| Formula | Space group | System | Method | Remark | Result | experiment |
|---|---|---|---|---|---|---|
| PuOsSi | Pnma | - | DFT-r2SCAN | - | mean formation energy of a set of vacancies 1.97 eV | - |
| B$_2$Fe | Pnma | (100) surface | r2SCAN+rVV10 | about 0.8 eV less on a face of like energy | depth of the conduction band minimum below the vacuum level in semilocal DFT 4.95 eV; ionization potential (semilocal DFT) 5.49 eV | - |
| BiO$_2$Sm$_2$ | I4/mmm | - | DFT-r2SCAN | - | incompressibility 73 GPa | - |
| cubic perovskite O$_3$PbZr | - | - | r2SCANh | - | volume 14 Å3/atom | O3PbZr (Pbam): volume 14.27 Å³/atom (100 K, diffraction) |
| MgZr2N3 | Pnma | (010) surface | DFT-r2SCAN | - | E$_{vac}$ − E$_F$ 2.3 eV | - |
| Rb5NdO4 | Pmmn | - | DFT-r2SCAN | - | calculated density 4.05 g cm⁻³; decomposition energy (negative if stable) 8 meV per atom | - |
| Cs3PO4 | Pnma | - | DFT-r2SCAN | - | incompressibility 31 GPa | - |
| MgSc2O4 | Fd-3m | - | DFT-r2SCAN | - | E$_{ST}$(h⁺) 0.46 eV; depth of the hole polaron level 1.71 eV | - |
| B$_2$CrTa$_2$ | P4/mbm | - | phonons alone in r2SCAN, at 300 K | - | electron mean free path λ at 300 K (r2SCAN) 10.1 nm | - |
| NNb$_3$Zn$_3$ | Fd$\bar{3}$m | $\mathrm{V_{N}}$[0], nitrogen-rich environment | DFT-r2SCAN | - | formation energy 3.6 eV | - |
| AgAsCu2Te4 | I-42m | - | r2SCAN+rVV10 | with most of the surface rearranged | particle elongation (Gibbs–Wulff construction) 1.01; particle flatness (Wulff model) 1; fractional area of the dominant set of symmetry-equivalent faces on the Wulff polyhedron 29 %; average surface energy γ$_{avg}$ of the Wulff particle 0.423 J/m^2; E$_f$ of a 5 nm nanoparticle 0.068 eV per atom; particle sphericity from the Wulff construction 0.97 | - |
| AgY$_2$Zn$_{16}$ | R3m | (0001) surface | RPBE | relaxed again to a volume 8% larger than its try's | DFT-RPBE adsorption energy E$_{ads}$ of C 2.30 eV | - |
| AgHg$_2$InS$_4$ | Cm | - | r2SCAN+rVV10 | - | calculated energy band gap 0.0 eV | - |
| Fe$_5$Ni$_3$ | P4/mmm | (104) surface | DFT-r2SCAN | - | surface formation energy 2.3 J/m^2 | - |
| CrCu$_{16}$Mg$_7$Sn$_8$Te$_{32}$ | I222 | - | r2SCAN+rVV10 | - | enthalpy of formation -0.3 eV per atom | - |
| SrZrGe2O7 | P21/c | - | DFT-HSE06 | - | volume 14 Å3/atom | - |
| Ag$_8$Al$_3$La$_3$ | C2/m | - | DFT-r2SCAN | - | enthalpy of formation -0.3 eV per atom | - |
| CuGeSi$_2$Sr$_2$ | Fmmm | (011) surface | DFT-r2SCAN | - | E$_{vac}$ − E$_F$ 2.3 eV | - |
| As$_2$SSc$_6$ | P$\bar{6}$2m | - | DFT-r2SCAN | - | volume 19 Å3/atom | - |
| CdAsP | I212121 | - | DFT-r2SCAN | - | enthalpy of formation -0.1 eV per atom | - |
| Bi$_2$CaSe$_4$ | R$\bar{3}$m | - | r2SCAN+rVV10 | - | calculated offset of the lowest direct gap above the band gap E$_g$ in a free-standing single layer 0.28 eV; monolayer ionization potential 6.31 eV; vacuum level offset ΔE$_{vac}$ between the two sides of an isolated layer 0.00 eV; calculated bandgap difference ΔE$_g$ (isolated layer minus bulk crystal) 0.58 eV; areal magnetization of an isolated monolayer 0 μB per nm² | - |
| Al$_4$Co$_3$Cu | P4/mmm | - | DFT-r2SCAN | - | incompressibility 165 GPa | - |
| Zr3Sn4Sb2 | C2 | (201) surface | DFT-r2SCAN | - | surface formation energy 0.9 J/m^2 | - |
| AlCu$_2$GaTe$_4$ | I$\bar{4}$ | $\mathrm{Te_{Al}}$ | the study of a defect in HSE06 (with r2SCAN+rVV10's lattice and size correction) | - | E$_C$ − E$_D$ (HSE06) 1.18 eV; acceptor transition level of the defect above the valence band maximum (HSE06) 0.76 eV; depth of the deepest CTL from the closest band edge (HSE06 hybrid functional) 0.76 eV | - |
| La$_3$O$_6$Sc | Ia$\bar{3}$ | - | DFT-HSE06 | - | calculated minimum direct energy gap 4.21 eV; calculated density 5.60 g cm⁻³; decomposition energy (negative if stable) 108 meV per atom | - |
| CsCuO$_2$ | Cmcm | - | DFT-HSE06 | - | calculated energy band gap 3.0 eV | - |
| Na$_2$S$_4$SiZn | I$\bar{4}$ | - | DFT-r2SCAN | - | volume 22 Å3/atom | - |
| K2Dy4Cu4Se9 | C2/m | (100) surface | DFT-r2SCAN | - | surface formation energy 0.4 J/m^2 | - |
| CuInSe$_4$Sn | I$\bar{4}$ | - | the study of doping limits (r2SCAN, against HSE06's band edges) | - | n-type doping limit below the conduction band minimum 0.197 eV; p-type doping limit above the VBM 0.41 eV | - |
| Y4Pt2GeAs | Pm | - | DFT-r2SCAN | - | calculated density 8.15 g cm⁻³; decomposition energy (negative if stable) 79 meV per atom; cohesive energy of the solid 5.63 eV per atom; D(E$_F$) 0.48 per eV per atom | - |
| Pd$_5$STl | P4/mmm | (001) surface | DFT-r2SCAN | - | E$_{vac}$ − E$_F$ 5.5 eV | - |
| Zr3AsN | Cmcm | - | DFT-r2SCAN | - | enthalpy of formation -1.5 eV per atom | - |